DFT results

## bcc molybdenum, pressurized to 15 GPa
AM05 results
electronic density of states near the Fermi level (within about 0.2 eV): 0.603 states/eV per atom
mean Fermi velocity ⟨v_F⟩: 8.390 10⁵ m/s
orientationally averaged unscreened plasma frequency: 9.400 eV
orientationally averaged ρλ figure of merit: 5.448 10⁻¹⁶ Ω m²
experiment: Mo (Im-3m): product of resistivity and mean free path = 6.2 10⁻¹⁶ Ω m² (film, 295 K, by Fuchs' model, Fuchs-Sondheimer fit of resistivity against thickness); Mo (Im-3m) at ambient pressure: plasma energy = 5.78 eV (from infrared Drude fit, optical)

## TaWMoRh (F-43m)
PBEsol results
electronic density of states near the Fermi level (within about 0.2 eV): 1.212 states/eV per atom
mean Fermi velocity ⟨v_F⟩: 3.155 10⁵ m/s
Voigt–Reuss–Hill shear modulus: 82.77 GPa
Young's modulus (Voigt–Reuss–Hill average): 225.6 GPa
second-order elastic constant C11: 341.1 GPa
second-order elastic constant C12: 241.1 GPa

## tetragonal diplatinum silicide
PBE results
electronic density of states near the Fermi level (within about 0.2 eV): 0.254 states/eV per atom
mean Fermi velocity ⟨v_F⟩: 10.45 10⁵ m/s

## CsCl-type MgY
PBEsol results
electronic density of states near the Fermi level (within about 0.2 eV): 1.262 states/eV per atom
mean Fermi velocity ⟨v_F⟩: 3.015 10⁵ m/s
orientationally averaged unscreened plasma frequency: 3.794 eV
orientationally averaged ρλ figure of merit: 11.24 10⁻¹⁶ Ω m²

## PtAl2 (Fm-3m), on the lattice of PtSn2
rSCAN results
electronic density of states near the Fermi level (within about 0.2 eV): 0.445 states/eV per atom
mean Fermi velocity ⟨v_F⟩: 9.630 10⁵ m/s

## Mg3S2 (R32, rhombohedral)
LDA results
electronic density of states near the Fermi level (within about 0.2 eV): 0.477 states/eV per atom

## delta′-LiAl3 (Pm-3m)
LDA results
electronic density of states near the Fermi level (within about 0.2 eV): 0.319 states/eV per atom
mean Fermi velocity ⟨v_F⟩: 11.54 10⁵ m/s
orientationally averaged unscreened plasma frequency: 8.736 eV
orientationally averaged ρλ figure of merit: 7.975 10⁻¹⁶ Ω m²

## A15 niobium-tin, +1.5% (001) biaxial strain
r2SCAN results
electronic density of states near the Fermi level (within about 0.2 eV): 1.169 states/eV per atom
average in-plane stress (σ_xx + σ_yy)/2 (tensile > 0): 3.151 GPa

## NbIr3 (Pm-3m), on the lattice of HfIr3
PBEsol results
electronic density of states near the Fermi level (within about 0.2 eV): 0.411 states/eV per atom
mean Fermi velocity ⟨v_F⟩: 5.890 10⁵ m/s

## Hf2CO (P-3m1, trigonal), at the lattice parameters of Hf2CN
PBEsol results
electronic density of states near the Fermi level (within about 0.2 eV): 0.234 states/eV per atom
mean Fermi velocity ⟨v_F⟩: 4.203 10⁵ m/s
orientationally averaged unscreened plasma frequency: 3.565 eV
ab-plane unscreened plasma frequency: 2.917 eV
c-axis Drude plasma frequency: 4.595 eV
orientationally averaged ρλ figure of merit: 19.61 10⁻¹⁶ Ω m²

## Li2AuSn (F-43m, cubic)
PBEsol results
electronic density of states near the Fermi level (within about 0.2 eV): 0.247 states/eV per atom
mean Fermi velocity ⟨v_F⟩: 10.71 10⁵ m/s
Voigt–Reuss–Hill shear modulus: 28.41 GPa
Young's modulus (Voigt–Reuss–Hill average): 74.53 GPa
second-order elastic constant C11: 80.37 GPa
second-order elastic constant C12: 58.74 GPa

## CaF2-type nickel disilicide, pressurized to 4 GPa
LDA results
electronic density of states near the Fermi level (within about 0.2 eV): 0.287 states/eV per atom
mean Fermi velocity ⟨v_F⟩: 6.547 10⁵ m/s

## rutile-type osmium dioxide
PBEsol results
electronic density of states near the Fermi level (within about 0.2 eV): 0.522 states/eV per atom
Voigt–Reuss–Hill shear modulus: 94.73 GPa
Young's modulus (Voigt–Reuss–Hill average): 258.3 GPa
second-order elastic constant C11: 333.5 GPa
second-order elastic constant C12: 299.7 GPa
second-order elastic constant C13: 239.4 GPa

## β1-Cu3Al (Fm-3m), +2.4% biaxial strain in the (001) plane
PBE results
electronic density of states near the Fermi level (within about 0.2 eV): 0.263 states/eV per atom
mean Fermi velocity ⟨v_F⟩: 11.85 10⁵ m/s

## AgSb (P3m1, trigonal)
r2SCAN results
remark: doubtful
electronic density of states near the Fermi level (within about 0.2 eV): 0.380 states/eV per atom
mean Fermi velocity ⟨v_F⟩: 9.078 10⁵ m/s

## VZrC2 (P-6m2, hexagonal)
PBEsol results
electronic density of states near the Fermi level (within about 0.2 eV): 0.350 states/eV per atom
mean Fermi velocity ⟨v_F⟩: 4.116 10⁵ m/s
Voigt–Reuss–Hill shear modulus: 73.56 GPa
Young's modulus (Voigt–Reuss–Hill average): 197.1 GPa
second-order elastic constant C11: 265.0 GPa
second-order elastic constant C12: 221.8 GPa

## AlB2-type TaB2 (P6/mmm), -3% biaxial strain in the (11-20) plane
WC results
electronic density of states near the Fermi level (within about 0.2 eV): 0.299 states/eV per atom
mean Fermi velocity ⟨v_F⟩: 9.207 10⁵ m/s

## Mo2CAl (P-6m2, hexagonal)
LDA results
electronic density of states near the Fermi level (within about 0.2 eV): 0.577 states/eV per atom
mean Fermi velocity ⟨v_F⟩: 3.640 10⁵ m/s

## Ti (Fm-3m)
PBEsol results
electronic density of states near the Fermi level (within about 0.2 eV): 1.647 states/eV per atom
mean Fermi velocity ⟨v_F⟩: 3.575 10⁵ m/s
Voigt–Reuss–Hill shear modulus: 37.25 GPa
Young's modulus (Voigt–Reuss–Hill average): 100.8 GPa
energy relative to hcp: 56.43 meV atom⁻¹
Poisson's ratio (Voigt–Reuss–Hill average): 0.353
experiment: Ti (P63/mmc): shear modulus = 43 GPa (approximate), Poisson's ratio = 0.321 (isotropic); Ti (hcp, P63/mmc): Young's modulus = 110 GPa

## YAuSn (P63mc, hexagonal), at the lattice parameters of YAuGe
PBE results
electronic density of states near the Fermi level (within about 0.2 eV): 0.155 states/eV per atom

## trinickel diselenide (R32, rhombohedral), at the lattice parameters of Ni3S2
PBEsol results
electronic density of states near the Fermi level (within about 0.2 eV): 0.336 states/eV per atom

## A15 Ti3Ir (Pm-3n, cubic)
PBEsol results
electronic density of states near the Fermi level (within about 0.2 eV): 1.353 states/eV per atom

## LiHg (Pm-3m, cubic), at the lattice parameters of LiAg
LAK results
electronic density of states near the Fermi level (within about 0.2 eV): 0.291 states/eV per atom
mean Fermi velocity ⟨v_F⟩: 12.43 10⁵ m/s

## PdAgSnSb (P3m1, trigonal)
WC results
electronic density of states near the Fermi level (within about 0.2 eV): 0.394 states/eV per atom
mean Fermi velocity ⟨v_F⟩: 8.536 10⁵ m/s

## CrB-type NbB (Cmcm)
r2SCAN results
electronic density of states near the Fermi level (within about 0.2 eV): 0.226 states/eV per atom
mean Fermi velocity ⟨v_F⟩: 6.144 10⁵ m/s
orientationally averaged unscreened plasma frequency: 4.891 eV
orientationally averaged ρλ figure of merit: 14.26 10⁻¹⁶ Ω m²

## rock-salt YSe (Fm-3m)
LDA results
electronic density of states near the Fermi level (within about 0.2 eV): 0.478 states/eV per atom
mean Fermi velocity ⟨v_F⟩: 8.730 10⁵ m/s

## LaAl6 (Pm-3m, cubic)
PBEsol results
remark: doubtful: the average over energy may be far from the value at the Fermi level itself, and can even change the other way
electronic density of states near the Fermi level (within about 0.2 eV): 1.008 states/eV per atom

## dibarium nitride (R-3m, rhombohedral)
PBE results
electronic density of states near the Fermi level (within about 0.2 eV): 0.619 states/eV per atom
mean Fermi velocity ⟨v_F⟩: 2.804 10⁵ m/s

## L12 HfRh3
PBEsol results
electronic density of states near the Fermi level (within about 0.2 eV): 0.864 states/eV per atom
mean Fermi velocity ⟨v_F⟩: 4.362 10⁵ m/s
orientationally averaged unscreened plasma frequency: 6.095 eV
orientationally averaged ρλ figure of merit: 7.040 10⁻¹⁶ Ω m²

## α-calcium
r2SCAN results
electronic density of states near the Fermi level (within about 0.2 eV): 1.175 states/eV per atom
mean Fermi velocity ⟨v_F⟩: 4.595 10⁵ m/s
orientationally averaged unscreened plasma frequency: 4.635 eV
orientationally averaged ρλ figure of merit: 12.71 10⁻¹⁶ Ω m²

## Li2IrGa (F-43m, cubic)
LDA results
electronic density of states near the Fermi level (within about 0.2 eV): 0.278 states/eV per atom
mean Fermi velocity ⟨v_F⟩: 8.606 10⁵ m/s

## α-hafnium
PBEsol results
electronic density of states near the Fermi level (within about 0.2 eV): 0.793 states/eV per atom
mean Fermi velocity ⟨v_F⟩: 3.903 10⁵ m/s
Voigt–Reuss–Hill shear modulus: 56.53 GPa
Young's modulus (Voigt–Reuss–Hill average): 145.7 GPa
second-order elastic constant C11: 191.2 GPa
second-order elastic constant C12: 75.11 GPa
experiment: shear modulus = 54.7 GPa (298 K, ultrasonic interferometry), Young's modulus = 138 GPa (hexagonal, 298 K), C11 = 181.1 GPa (single crystal, 298 K), C12 = 77.2 GPa (single crystal, 300 K)